## Sc2O3 (space group Pbca)
PET-OMat-S (machine-learned potential) results
mean atomic volume: 12 Å³/atom
experiment: Sc2O3 (Ia-3): volume = 11.80 Å³/atom (diffraction)

## chalcostibite CuSbS2, 3 GPa
PBEsol results
mean atomic volume: 19 Å³/atom
experiment: CuSbS2 (Pnma) at ambient pressure: volume = 20.69 Å³/atom (diffraction)